Relaxed structures from a DFT study of Sb on Bi's site in Bi2Se3 (R-3m)

They can include metastable forms and reference structures, such as a clean host or a free molecule. Learned potentials proposed many of the starting structures, and made any amorphous part.

A periodic cell (Bi19SbSe30), relaxed in r2SCAN+rVV10:
50
Lattice="-10.3616 3.5894 0 -4.1447 -4.7858 -9.76 -6.217 -5.9823 9.76" pbc="T T T"
Se -4.151 -4.784 -9.749
Bi -12.426 -2.386 -7.828
Bi -8.287 -2.404 -7.832
Se -14.502 -3.573 -6.288
Se -10.355 -3.589 -6.288
Se -6.215 -3.593 -6.286
Se -12.417 0.026 -6.284
Se -16.589 -4.797 -3.468
Se -12.439 -4.797 -3.472
Se -8.297 -4.807 -3.472
Se -14.515 -1.214 -3.473
Se -10.372 -1.21 -3.47
Se -6.228 -1.21 -3.476
Bi -18.661 -5.982 -1.921
Bi -14.511 -5.969 -1.909
Bi -10.369 -5.983 -1.919
Bi -6.225 -5.987 -1.921
Bi -12.44 -2.393 -1.925
Bi -8.288 -2.399 -1.917
Bi -4.157 -2.396 -1.926
Bi -10.382 1.191 -1.914
Se -16.58 -7.175 0.007
Se -12.436 -7.174 0.008
Se -8.292 -7.18 0.007
Se -14.506 -3.592 0.002
Se -10.359 -3.591 0.007
Se -6.218 -3.588 -0.003
Se -12.437 0.001 -0.003
Se -8.296 -0.005 0.016
Se -4.15 -0.006 0.003
Bi -10.36 -8.373 1.936
Bi -16.56 -4.775 1.917
Bi -12.446 -4.78 1.919
Bi -8.282 -4.775 1.918
Sb -14.507 -1.191 1.908
Bi -10.381 -1.185 1.918
Bi -6.226 -1.216 1.914
Bi -2.071 -1.214 1.911
Se -6.12 -5.916 3.432
Se -4.143 -2.484 3.431
Se -12.526 -2.329 3.433
Se -14.499 -5.974 3.473
Se -10.353 -5.956 3.473
Se -8.299 -2.379 3.467
Se -8.3 -7.189 6.287
Se -14.514 -3.603 6.298
Se -10.38 -3.601 6.292
Se -6.234 -3.603 6.294
Bi -12.442 -4.786 7.836
Bi -8.306 -4.785 7.839

A periodic cell (Bi19SbSe30, charge +2), relaxed in r2SCAN+rVV10:
50
Lattice="-10.3616 3.5894 0 -4.1447 -4.7858 -9.76 -6.217 -5.9823 9.76" pbc="T T T"
Bi -12.424 -2.383 -7.8
Bi -8.289 -2.423 -7.815
Se -14.526 -3.555 -6.275
Se -10.364 -3.599 -6.263
Se -6.218 -3.599 -6.263
Se -12.409 0.024 -6.246
Se -16.606 -4.81 -3.482
Se -12.455 -4.817 -3.468
Se -8.283 -4.817 -3.487
Se -14.474 -1.223 -3.498
Se -10.315 -1.228 -3.472
Se -6.226 -1.182 -3.488
Bi -4.133 -2.373 -1.988
Bi -18.671 -5.962 -1.919
Bi -14.527 -5.986 -1.923
Bi -10.367 -5.986 -1.905
Bi -6.222 -5.997 -1.949
Bi -12.438 -2.41 -1.936
Bi -8.289 -2.411 -1.919
Bi -10.359 1.21 -1.937
Se -16.599 -7.152 0.021
Se -12.434 -7.151 0.023
Se -8.271 -7.176 0.015
Se -10.318 -3.589 0.04
Se -6.12 -3.62 0.032
Se -14.476 -3.539 0.041
Se -12.516 -0.037 0.029
Se -8.329 -0.033 0.021
Se -4.182 -0.006 -0.023
Se -0.048 -0.01 -0.002
Sb -14.508 -1.195 1.829
Bi -16.564 -4.808 1.948
Bi -8.303 -4.773 1.94
Bi -10.372 -1.172 1.942
Bi -6.245 -1.196 1.916
Bi -2.061 -1.187 1.905
Bi -10.358 -8.379 1.954
Bi -12.442 -4.821 1.956
Se -6.024 -5.872 3.407
Se -4.158 -2.576 3.379
Se -12.632 -2.291 3.411
Se -14.494 -6.001 3.502
Se -10.337 -5.974 3.521
Se -8.33 -2.374 3.498
Se -8.235 -7.15 6.23
Se -14.554 -3.603 6.282
Se -10.425 -3.567 6.251
Se -6.238 -3.58 6.28
Bi -12.442 -4.769 7.832
Bi -8.295 -4.768 7.814

A periodic cell (Bi19SbSe30, charge +1, atomic moments summing to 0.7 μB), relaxed in r2SCAN+rVV10:
50
Lattice="-10.3616 3.5894 0 -4.1447 -4.7858 -9.76 -6.217 -5.9823 9.76" pbc="T T T"
Bi -12.425 -2.386 -7.809
Bi -8.287 -2.417 -7.817
Se -14.513 -3.568 -6.272
Se -10.359 -3.597 -6.265
Se -6.215 -3.6 -6.265
Se -12.414 0.022 -6.257
Se -16.596 -4.801 -3.481
Se -12.447 -4.806 -3.477
Se -8.287 -4.815 -3.491
Se -14.495 -1.217 -3.495
Se -10.349 -1.214 -3.482
Se -6.225 -1.195 -3.49
Bi -4.142 -2.384 -1.96
Bi -18.664 -5.973 -1.926
Bi -14.518 -5.972 -1.915
Bi -10.367 -5.984 -1.918
Bi -6.221 -5.991 -1.936
Bi -12.439 -2.397 -1.936
Bi -8.288 -2.406 -1.926
Bi -10.372 1.199 -1.928
Se -16.589 -7.165 0.015
Se -12.434 -7.162 0.017
Se -8.281 -7.178 0.012
Se -14.492 -3.571 0.019
Se -10.338 -3.589 0.023
Se -6.179 -3.595 0.007
Se -12.469 -0.013 0.006
Se -8.316 -0.023 0.018
Se -4.165 -0.007 -0.007
Se -0.027 -0.005 0.008
Bi -16.56 -4.798 1.93
Bi -12.448 -4.806 1.935
Bi -8.296 -4.773 1.929
Sb -14.509 -1.195 1.9
Bi -10.375 -1.175 1.929
Bi -6.237 -1.205 1.918
Bi -2.063 -1.202 1.909
Bi -10.357 -8.377 1.95
Se -6.077 -5.899 3.433
Se -4.154 -2.525 3.421
Se -12.58 -2.314 3.436
Se -14.498 -5.991 3.495
Se -10.347 -5.965 3.504
Se -8.319 -2.377 3.491
Se -8.262 -7.164 6.248
Se -14.531 -3.6 6.279
Se -10.402 -3.581 6.26
Se -6.236 -3.59 6.278
Bi -12.441 -4.774 7.823
Bi -8.302 -4.775 7.82

A periodic cell (Bi19SbSe30, charge +2), relaxed in r2SCAN+rVV10:
50
Lattice="-10.3616 3.5894 0 -4.1447 -4.7858 -9.76 -6.217 -5.9823 9.76" pbc="T T T"
Bi -12.427 -2.447 -7.836
Bi -8.275 -2.442 -7.827
Se -10.343 -3.632 -6.278
Se -12.458 -0.082 -6.264
Se -14.477 -3.586 -6.248
Se -6.193 -3.59 -6.249
Se -16.593 -4.831 -3.489
Se -12.43 -4.798 -3.467
Se -8.299 -4.823 -3.504
Se -14.531 -1.261 -3.468
Se -10.391 -1.204 -3.502
Se -6.214 -1.214 -3.473
Bi -10.24 1.228 -2.084
Bi -8.339 -2.402 -1.96
Bi -18.625 -5.956 -1.876
Bi -14.504 -5.957 -1.899
Bi -6.261 -6.043 -1.947
Bi -10.34 -5.946 -1.895
Bi -4.287 -2.489 -1.906
Bi -12.482 -2.446 -1.903
Se -6.107 -3.524 -0.146
Se -12.432 -7.24 -0.019
Se -8.274 -7.203 0.021
Se -16.563 -7.138 0.048
Se -14.518 -3.595 0.005
Se -8.348 -0.01 -0.047
Se -4.111 -0.035 0.003
Se -10.369 3.576 0.009
Se -10.29 -3.607 0.071
Se -12.626 -0.126 0.192
Bi -10.364 -8.423 1.905
Bi -12.52 -4.777 1.876
Bi -6.173 -1.193 1.897
Sb -14.353 -1.11 1.94
Bi -16.625 -4.876 2.029
Bi -10.309 -1.207 1.975
Bi -2.005 -1.168 1.953
Bi -8.389 -4.846 2.078
Se -4.103 -2.441 3.443
Se -14.489 -6.016 3.497
Se -10.439 -5.956 3.489
Se -8.28 -2.404 3.508
Se -12.506 -2.343 3.458
Se -6.551 -6.184 3.975
Se -7.894 -6.978 5.788
Se -14.407 -3.637 6.285
Se -10.366 -3.584 6.265
Se -6.163 -3.518 6.282
Bi -8.216 -4.703 7.727
Bi -12.336 -4.814 7.88

A periodic cell (Bi37SbSe57, charge +1, atomic moments summing to 0.7 μB), relaxed in r2SCAN+rVV10:
95
Lattice="-4.1447 9.5717 -9.76 -14.5063 3.5894 0 -4.1447 11.9646 9.76" pbc="T T T"
Se -4.146 9.575 -9.754
Bi -8.293 11.935 -7.831
Bi -16.582 11.956 -7.835
Bi -12.443 11.951 -7.831
Se -4.143 7.169 -6.289
Se -14.507 10.756 -6.289
Se -10.363 10.752 -6.284
Se -6.213 10.751 -6.286
Se -16.569 14.348 -6.289
Se -8.292 14.332 -6.3
Se -12.418 14.357 -6.291
Se -10.359 5.988 -3.461
Se -6.209 5.989 -3.46
Se -16.575 9.574 -3.464
Se -12.425 9.573 -3.461
Se -8.285 9.579 -3.461
Se -4.144 9.572 -3.476
Se -14.498 13.164 -3.466
Se -6.221 13.166 -3.463
Se -16.573 16.756 -3.47
Se -12.42 16.755 -3.476
Se -8.297 16.75 -3.455
Se -10.352 13.161 -3.449
Bi -12.425 4.793 -1.911
Bi -8.285 4.794 -1.914
Bi -4.138 4.8 -1.911
Bi -14.491 8.376 -1.923
Bi -10.351 8.371 -1.912
Bi -6.212 8.378 -1.928
Bi -16.571 11.962 -1.936
Bi -12.429 11.958 -1.915
Bi -8.277 11.962 -1.91
Bi -18.65 15.562 -1.938
Bi -14.514 15.554 -1.926
Bi -10.352 15.56 -1.911
Bi -6.214 15.562 -1.913
Bi -16.584 19.16 -1.929
Bi -12.428 19.155 -1.913
Bi -8.282 19.153 -1.907
Se -10.357 3.592 0.008
Se -6.213 3.604 0.017
Se -2.069 3.605 0.018
Se -12.432 7.181 0.009
Se -8.281 7.181 0.007
Se -4.141 7.212 0.019
Se -14.504 10.756 0.002
Se -10.347 10.762 0.019
Se -6.188 10.751 0.016
Se -16.596 14.347 0.003
Se -12.454 14.347 0.014
Se -8.289 14.344 0.016
Se -18.654 17.943 -0.003
Se -14.534 17.941 0.004
Se -10.367 17.94 0.006
Se -20.727 21.534 0.003
Se -16.578 21.537 0.003
Se -12.44 21.528 0.003
Bi -14.507 5.968 1.93
Bi -10.363 5.973 1.922
Bi -6.213 5.951 1.902
Bi -16.597 9.542 1.907
Bi -12.448 9.564 1.927
Bi -8.311 9.582 1.902
Sb -4.15 9.563 1.861
Bi -14.513 13.171 1.907
Bi -10.382 13.162 1.937
Bi -6.248 13.154 1.901
Bi -16.568 16.744 1.902
Bi -8.292 16.745 1.93
Bi -12.434 16.755 1.932
Bi -18.659 20.33 1.921
Bi -14.516 20.331 1.931
Bi -10.363 20.33 1.926
Se -6.071 8.452 3.392
Se -16.733 12.035 3.39
Se -18.665 15.378 3.379
Se -14.515 8.375 3.472
Se -10.345 8.373 3.469
Se -12.464 11.962 3.473
Se -8.303 11.963 3.465
Se -14.508 15.547 3.465
Se -6.212 15.531 3.467
Se -10.368 15.556 3.475
Se -16.591 19.116 3.469
Se -12.434 19.138 3.473
Se -14.532 10.788 6.289
Se -10.357 10.784 6.301
Se -6.226 10.79 6.311
Se -16.584 14.367 6.307
Se -12.434 14.369 6.302
Se -8.289 14.38 6.307
Se -18.652 17.935 6.294
Bi -14.501 13.176 7.849
Bi -10.359 13.17 7.846
Bi -6.21 13.174 7.853

A periodic cell (Bi37SbSe57), relaxed in r2SCAN+rVV10:
95
Lattice="-4.1447 9.5717 -9.76 -14.5063 3.5894 0 -4.1447 11.9646 9.76" pbc="T T T"
Bi -16.579 11.962 -7.827
Bi -12.437 11.966 -7.826
Bi -8.292 11.955 -7.83
Se -4.145 7.175 -6.272
Se -14.506 10.764 -6.272
Se -10.365 10.766 -6.271
Se -6.218 10.767 -6.272
Se -16.577 14.36 -6.273
Se -12.425 14.369 -6.278
Se -8.293 14.356 -6.28
Se -10.362 5.98 -3.493
Se -6.217 5.982 -3.497
Se -16.575 9.57 -3.497
Se -12.43 9.568 -3.497
Se -8.288 9.569 -3.496
Se -4.141 9.57 -3.499
Se -14.503 13.158 -3.499
Se -10.366 13.164 -3.494
Se -6.217 13.162 -3.496
Se -16.579 16.755 -3.5
Se -12.418 16.758 -3.499
Se -8.289 16.75 -3.489
Bi -12.432 4.788 -1.931
Bi -8.287 4.787 -1.938
Bi -4.143 4.799 -1.929
Bi -14.502 8.374 -1.942
Bi -10.358 8.375 -1.938
Bi -6.213 8.376 -1.941
Bi -16.575 11.964 -1.941
Bi -12.43 11.967 -1.945
Bi -8.277 11.958 -1.927
Bi -18.649 15.554 -1.943
Bi -14.516 15.551 -1.935
Bi -10.363 15.554 -1.943
Bi -6.218 15.555 -1.936
Bi -16.581 19.147 -1.942
Bi -12.43 19.141 -1.938
Bi -8.286 19.145 -1.929
Se -0.001 0.001 0.003
Se -10.361 3.59 -0.001
Se -6.216 3.594 0.001
Se -2.073 3.595 0.001
Se -12.435 7.18 -0.003
Se -8.286 7.18 -0.006
Se -4.144 7.17 -0.016
Se -14.507 10.763 -0.006
Se -10.357 10.765 0.001
Se -6.222 10.771 -0.018
Se -8.289 14.35 0.005
Se -16.569 14.362 -0.022
Se -12.443 14.354 -0.001
Se -18.652 17.942 -0.006
Se -14.516 17.943 -0.002
Se -10.362 17.944 0.001
Se -20.725 21.534 0
Se -16.58 21.536 0
Se -12.438 21.534 0.002
Bi -14.508 5.984 1.933
Bi -10.358 5.985 1.933
Bi -6.202 5.984 1.91
Bi -16.599 9.574 1.911
Bi -12.44 9.571 1.934
Bi -8.282 9.581 1.91
Sb -4.15 9.569 1.948
Bi -6.228 13.139 1.909
Bi -14.528 13.17 1.908
Bi -10.376 13.158 1.934
Bi -16.581 16.727 1.909
Bi -8.288 16.742 1.933
Bi -12.434 16.751 1.931
Bi -18.653 20.329 1.933
Bi -14.517 20.334 1.933
Bi -10.363 20.336 1.931
Se -6.134 8.424 3.45
Se -14.519 8.386 3.483
Se -10.35 8.381 3.483
Se -16.667 12.012 3.452
Se -12.457 11.968 3.482
Se -8.295 11.962 3.48
Se -18.655 15.455 3.451
Se -6.215 15.534 3.483
Se -14.511 15.551 3.478
Se -10.367 15.553 3.489
Se -16.587 19.122 3.483
Se -12.438 19.142 3.488
Se -14.516 10.774 6.263
Se -10.361 10.768 6.266
Se -6.217 10.768 6.273
Se -8.289 14.348 6.267
Se -16.577 14.358 6.274
Se -12.433 14.357 6.268
Se -18.651 17.935 6.263
Bi -14.504 13.164 7.83
Bi -10.356 13.161 7.822
Bi -6.22 13.162 7.823

A periodic cell (Bi37SbSe57, charge +2), relaxed in r2SCAN+rVV10:
95
Lattice="-4.1447 9.5717 -9.76 -14.5063 3.5894 0 -4.1447 11.9646 9.76" pbc="T T T"
Bi -12.453 11.904 -7.858
Bi -16.58 11.963 -7.837
Bi -8.285 11.962 -7.824
Se -4.142 7.177 -6.285
Se -14.509 10.748 -6.282
Se -10.357 10.745 -6.294
Se -6.216 10.756 -6.281
Se -12.482 14.268 -6.277
Se -8.3 14.33 -6.277
Se -16.585 14.351 -6.278
Se -12.078 16.963 -3.933
Se -10.347 5.999 -3.505
Se -6.221 5.984 -3.502
Se -16.588 9.549 -3.521
Se -4.176 9.546 -3.51
Se -12.418 9.589 -3.492
Se -8.293 9.562 -3.508
Se -14.528 13.161 -3.466
Se -10.352 13.155 -3.508
Se -6.231 13.162 -3.527
Se -16.567 16.702 -3.486
Se -8.185 16.76 -3.524
Bi -12.416 4.806 -1.95
Bi -14.486 8.401 -1.95
Bi -16.656 11.877 -1.956
Bi -18.757 15.531 -1.966
Bi -10.226 15.586 -2.05
Bi -16.544 19.15 -1.951
Bi -12.33 19.262 -2.022
Bi -8.292 4.811 -1.936
Bi -4.16 4.814 -1.922
Bi -10.351 8.377 -1.936
Bi -6.247 8.362 -1.944
Bi -8.27 11.941 -1.934
Bi -12.423 11.986 -1.935
Bi -14.616 15.492 -1.943
Bi -6.143 15.56 -1.943
Bi -8.227 19.187 -1.924
Se -8.306 14.379 -0.056
Se -10.347 17.953 -0.057
Se -12.421 21.504 -0.064
Se -10.361 3.598 -0.006
Se -2.067 3.638 0.02
Se -6.215 3.652 0.045
Se -12.436 7.19 0.001
Se -8.286 7.19 0.025
Se -4.132 7.213 -0.013
Se -14.529 10.794 -0.012
Se -10.313 10.752 0.036
Se -6.194 10.784 -0.042
Se -16.623 14.338 0.019
Se -12.453 14.369 -0.019
Se -18.614 17.935 -0.028
Se -14.503 17.916 -0.045
Se -20.707 21.544 -0.034
Se -16.569 21.513 -0.044
Bi -14.52 5.994 1.939
Bi -10.405 5.957 1.895
Bi -16.616 9.587 1.877
Bi -12.499 9.585 1.902
Sb -3.945 9.694 1.883
Bi -6.213 13.141 1.863
Bi -14.391 13.211 1.915
Bi -10.353 13.186 1.911
Bi -16.481 16.846 1.907
Bi -12.38 16.784 1.907
Bi -8.276 16.762 1.909
Bi -18.655 20.328 1.91
Bi -14.478 20.344 1.9
Bi -10.338 20.336 1.906
Bi -6.309 5.903 2.01
Bi -8.397 9.544 2.023
Se -16.63 12.098 3.401
Se -18.586 15.493 3.385
Se -6.211 15.533 3.448
Se -14.533 8.398 3.476
Se -10.456 8.389 3.487
Se -12.418 11.987 3.486
Se -8.288 11.993 3.468
Se -14.455 15.598 3.466
Se -10.341 15.576 3.472
Se -16.556 19.169 3.481
Se -12.415 19.159 3.467
Se -6.603 8.157 3.962
Se -14.481 10.781 6.236
Se -10.335 10.823 6.242
Se -6.157 10.875 6.247
Se -18.632 17.973 6.244
Se -16.554 14.384 6.252
Se -12.418 14.391 6.25
Se -8.28 14.389 6.263
Bi -14.474 13.173 7.796
Bi -10.35 13.192 7.794
Bi -6.188 13.238 7.816
Se -18.635 15.565 9.739

A periodic cell (Bi19SbSe30, charge +1, net moment 1 μB), relaxed in HSE06:
50
Lattice="-10.3616 3.5894 0 -4.1447 -4.7858 -9.76 -6.217 -5.9823 9.76" pbc="T T T"
Bi -12.42 -2.386 -7.826
Bi -8.283 -2.419 -7.836
Se -14.504 -3.568 -6.327
Se -10.356 -3.598 -6.321
Se -6.213 -3.598 -6.32
Se -12.411 0.022 -6.311
Se -16.601 -4.8 -3.423
Se -12.454 -4.804 -3.422
Se -8.291 -4.812 -3.432
Se -14.499 -1.216 -3.442
Se -10.349 -1.217 -3.421
Se -6.225 -1.19 -3.435
Bi -18.668 -5.972 -1.905
Bi -14.523 -5.966 -1.894
Bi -10.372 -5.983 -1.901
Bi -6.228 -5.987 -1.918
Bi -12.444 -2.395 -1.919
Bi -8.288 -2.405 -1.905
Bi -4.151 -2.383 -1.94
Bi -10.375 1.2 -1.907
Se -16.589 -7.162 0.017
Se -12.434 -7.161 0.017
Se -8.284 -7.179 0.011
Se -14.494 -3.562 0.024
Se -10.337 -3.591 0.023
Se -6.168 -3.599 0.012
Se -12.478 -0.016 0.015
Se -8.314 -0.025 0.024
Se -4.162 -0.008 -0.005
Se -0.029 -0.006 0.011
Bi -10.353 -8.378 1.932
Bi -16.556 -4.807 1.908
Bi -12.448 -4.812 1.913
Bi -8.298 -4.768 1.904
Sb -14.508 -1.195 1.871
Bi -10.369 -1.176 1.908
Bi -6.236 -1.208 1.896
Bi -2.051 -1.2 1.889
Se -14.495 -5.993 3.443
Se -10.342 -5.963 3.447
Se -6.062 -5.892 3.364
Se -4.148 -2.542 3.351
Se -8.316 -2.375 3.435
Se -12.596 -2.306 3.368
Se -8.267 -7.168 6.308
Se -14.536 -3.604 6.339
Se -10.401 -3.579 6.323
Se -6.238 -3.591 6.334
Bi -12.442 -4.774 7.845
Bi -8.299 -4.778 7.84

A periodic cell (Bi19SbSe30), relaxed in HSE06 with forces of up to 0.13 eV/Å left:
50
Lattice="-10.3616 3.5894 0 -4.1447 -4.7858 -9.76 -6.217 -5.9823 9.76" pbc="T T T"
Se -4.152 -4.786 -9.749
Bi -12.423 -2.39 -7.833
Bi -8.286 -2.407 -7.837
Se -14.501 -3.58 -6.314
Se -10.353 -3.597 -6.314
Se -6.218 -3.598 -6.313
Se -12.417 0.022 -6.312
Se -16.589 -4.79 -3.44
Se -12.44 -4.79 -3.443
Se -8.296 -4.804 -3.447
Se -14.516 -1.209 -3.448
Se -10.377 -1.203 -3.445
Se -6.228 -1.205 -3.447
Bi -18.661 -5.982 -1.917
Bi -14.514 -5.964 -1.902
Bi -10.371 -5.98 -1.914
Bi -6.227 -5.982 -1.913
Bi -12.442 -2.386 -1.919
Bi -8.293 -2.397 -1.912
Bi -4.158 -2.392 -1.92
Bi -10.384 1.193 -1.908
Se -16.581 -7.174 0.007
Se -12.437 -7.173 0.008
Se -8.292 -7.181 0.007
Se -14.506 -3.6 -0.002
Se -10.358 -3.592 0.009
Se -6.225 -3.582 -0.009
Se -12.43 0.007 -0.008
Se -8.296 -0.007 0.016
Se -4.149 -0.007 0.005
Bi -10.358 -8.376 1.931
Bi -16.553 -4.78 1.907
Bi -12.447 -4.784 1.91
Bi -8.277 -4.775 1.909
Sb -14.505 -1.198 1.916
Bi -10.38 -1.184 1.906
Bi -6.226 -1.224 1.907
Bi -2.065 -1.22 1.904
Se -14.499 -5.979 3.447
Se -10.352 -5.958 3.444
Se -6.116 -5.919 3.414
Se -4.143 -2.495 3.41
Se -8.305 -2.383 3.443
Se -12.529 -2.331 3.414
Se -8.297 -7.182 6.312
Se -14.511 -3.597 6.319
Se -10.381 -3.599 6.316
Se -6.232 -3.598 6.319
Bi -12.445 -4.78 7.839
Bi -8.307 -4.781 7.842

A periodic cell (Bi19SbSe30, charge +2), relaxed in HSE06 with forces of up to 0.12 eV/Å left:
50
Lattice="-10.3616 3.5894 0 -4.1447 -4.7858 -9.76 -6.217 -5.9823 9.76" pbc="T T T"
Se -14.51 -1.203 -9.746
Bi -12.427 -2.448 -7.853
Bi -8.275 -2.449 -7.844
Se -14.471 -3.584 -6.287
Se -10.341 -3.631 -6.319
Se -6.189 -3.59 -6.292
Se -12.453 -0.088 -6.299
Se -8.299 -4.821 -3.463
Se -10.378 -1.2 -3.466
Se -16.6 -4.828 -3.449
Se -12.434 -4.79 -3.428
Se -14.541 -1.274 -3.439
Se -6.227 -1.214 -3.444
Bi -10.218 1.234 -2.09
Bi -6.265 -6.044 -1.933
Bi -18.632 -5.946 -1.857
Bi -14.508 -5.946 -1.881
Bi -10.338 -5.943 -1.886
Bi -4.315 -2.498 -1.895
Bi -12.495 -2.449 -1.892
Bi -8.343 -2.401 -1.948
Se -6.104 -3.52 -0.154
Se -12.432 -7.244 -0.026
Se -8.279 -7.209 0.016
Se -14.514 -3.6 -0.004
Se -8.352 -0.012 -0.048
Se -4.116 -0.033 0.006
Se -16.565 -7.128 0.05
Se -10.283 -3.613 0.077
Se -12.637 -0.136 0.209
Bi -10.358 -8.43 1.882
Bi -12.523 -4.768 1.86
Bi -6.159 -1.191 1.886
Bi -2 -1.169 1.939
Bi -16.631 -4.892 2.023
Bi -10.302 -1.207 1.954
Sb -14.322 -1.096 1.952
Bi -8.413 -4.852 2.084
Se -4.092 -2.434 3.421
Se -12.493 -2.339 3.428
Se -14.486 -6.015 3.452
Se -10.443 -5.955 3.458
Se -8.283 -2.407 3.468
Se -6.577 -6.206 3.978
Se -7.871 -6.961 5.788
Se -14.405 -3.637 6.313
Se -10.365 -3.59 6.31
Se -6.173 -3.517 6.314
Bi -8.213 -4.691 7.735
Bi -12.334 -4.821 7.89

A periodic cell (Bi19SbSe30, charge +1, net moment 1 μB), relaxed in DD-RSH-CAM:
50
Lattice="-10.3616 3.5894 0 -4.1447 -4.7858 -9.76 -6.217 -5.9823 9.76" pbc="T T T"
Bi -12.42 -2.386 -7.82
Bi -8.283 -2.419 -7.83
Se -14.506 -3.567 -6.313
Se -10.356 -3.597 -6.306
Se -6.212 -3.597 -6.304
Se -12.409 0.024 -6.294
Se -14.498 -1.217 -3.458
Se -6.224 -1.191 -3.453
Se -16.602 -4.801 -3.44
Se -12.454 -4.805 -3.438
Se -8.29 -4.814 -3.447
Se -10.349 -1.216 -3.438
Bi -18.669 -5.973 -1.912
Bi -14.524 -5.968 -1.901
Bi -10.372 -5.983 -1.906
Bi -6.225 -5.987 -1.922
Bi -12.444 -2.395 -1.922
Bi -8.287 -2.405 -1.911
Bi -4.15 -2.383 -1.945
Bi -10.374 1.2 -1.914
Se -16.589 -7.163 0.016
Se -12.434 -7.161 0.017
Se -8.283 -7.179 0.011
Se -14.493 -3.566 0.022
Se -10.335 -3.591 0.023
Se -6.172 -3.596 0.008
Se -12.475 -0.013 0.01
Se -8.315 -0.025 0.023
Se -4.164 -0.007 -0.008
Se -0.029 -0.006 0.009
Bi -10.353 -8.379 1.938
Bi -16.554 -4.803 1.915
Bi -12.448 -4.808 1.921
Bi -8.292 -4.77 1.912
Sb -14.509 -1.195 1.883
Bi -10.375 -1.178 1.914
Bi -6.233 -1.211 1.902
Bi -2.056 -1.202 1.894
Se -6.068 -5.897 3.389
Se -4.148 -2.532 3.372
Se -8.317 -2.374 3.45
Se -12.591 -2.31 3.392
Se -14.494 -5.992 3.46
Se -10.342 -5.962 3.464
Se -8.267 -7.168 6.29
Se -14.535 -3.604 6.319
Se -10.402 -3.584 6.303
Se -6.239 -3.591 6.316
Bi -12.443 -4.773 7.837
Bi -8.3 -4.776 7.833

A periodic cell (Bi19SbSe30), relaxed in DD-RSH-CAM with forces of up to 0.13 eV/Å left:
50
Lattice="-10.3616 3.5894 0 -4.1447 -4.7858 -9.76 -6.217 -5.9823 9.76" pbc="T T T"
Se -4.151 -4.784 -9.749
Bi -12.424 -2.389 -7.831
Bi -8.285 -2.408 -7.836
Se -14.502 -3.577 -6.301
Se -10.354 -3.593 -6.301
Se -6.214 -3.595 -6.3
Se -12.418 0.022 -6.297
Se -16.59 -4.793 -3.454
Se -12.439 -4.793 -3.458
Se -8.298 -4.804 -3.459
Se -14.515 -1.21 -3.459
Se -10.372 -1.206 -3.457
Se -6.229 -1.205 -3.462
Bi -18.663 -5.98 -1.918
Bi -14.513 -5.965 -1.906
Bi -10.371 -5.981 -1.916
Bi -6.227 -5.983 -1.917
Bi -12.442 -2.389 -1.922
Bi -8.29 -2.396 -1.914
Bi -4.159 -2.393 -1.923
Bi -10.384 1.194 -1.911
Se -16.58 -7.174 0.007
Se -12.436 -7.174 0.008
Se -8.292 -7.181 0.006
Se -14.506 -3.593 0.002
Se -10.359 -3.591 0.007
Se -6.218 -3.587 -0.003
Se -12.437 0.001 -0.003
Se -8.296 -0.006 0.016
Se -4.15 -0.007 0.003
Bi -10.358 -8.376 1.933
Bi -16.558 -4.778 1.914
Bi -12.443 -4.783 1.916
Bi -8.28 -4.778 1.915
Sb -14.505 -1.195 1.904
Bi -10.379 -1.187 1.915
Bi -6.224 -1.22 1.911
Bi -2.069 -1.216 1.908
Se -6.119 -5.92 3.418
Se -4.143 -2.489 3.417
Se -12.525 -2.332 3.419
Se -14.499 -5.979 3.459
Se -10.353 -5.96 3.46
Se -8.299 -2.383 3.454
Se -8.3 -7.184 6.3
Se -14.515 -3.601 6.311
Se -10.38 -3.597 6.306
Se -6.233 -3.599 6.307
Bi -12.444 -4.782 7.84
Bi -8.308 -4.782 7.842

A periodic cell (Bi19SbSe30, charge +2), relaxed in DD-RSH-CAM:
50
Lattice="-10.3616 3.5894 0 -4.1447 -4.7858 -9.76 -6.217 -5.9823 9.76" pbc="T T T"
Bi -12.426 -2.446 -7.847
Bi -8.274 -2.446 -7.836
Se -14.47 -3.582 -6.272
Se -10.341 -3.63 -6.304
Se -6.189 -3.587 -6.276
Se -12.452 -0.083 -6.286
Se -16.6 -4.83 -3.463
Se -8.301 -4.823 -3.477
Se -14.537 -1.269 -3.452
Se -10.377 -1.202 -3.48
Se -6.218 -1.213 -3.457
Se -12.435 -4.791 -3.444
Bi -10.227 1.23 -2.086
Bi -8.336 -2.401 -1.954
Bi -6.262 -6.04 -1.939
Bi -18.633 -5.95 -1.864
Bi -14.508 -5.948 -1.887
Bi -10.342 -5.947 -1.892
Bi -4.301 -2.493 -1.9
Bi -12.491 -2.448 -1.898
Se -6.1 -3.521 -0.151
Se -12.434 -7.243 -0.024
Se -8.278 -7.205 0.015
Se -16.564 -7.13 0.049
Se -14.514 -3.595 -0.002
Se -8.352 -0.015 -0.046
Se -4.117 -0.034 0.006
Se -10.367 3.579 0.014
Se -10.283 -3.61 0.074
Se -12.635 -0.135 0.207
Bi -10.359 -8.428 1.89
Bi -12.518 -4.772 1.866
Bi -6.162 -1.192 1.892
Bi -2.003 -1.17 1.947
Sb -14.337 -1.102 1.949
Bi -16.628 -4.886 2.025
Bi -10.306 -1.208 1.963
Bi -8.404 -4.848 2.082
Se -4.097 -2.439 3.431
Se -12.502 -2.34 3.437
Se -14.485 -6.013 3.468
Se -10.437 -5.953 3.47
Se -8.281 -2.407 3.484
Se -6.571 -6.198 3.978
Se -7.877 -6.968 5.787
Se -14.413 -3.64 6.3
Se -10.366 -3.591 6.296
Se -6.174 -3.523 6.3
Bi -8.216 -4.697 7.735
Bi -12.34 -4.818 7.885
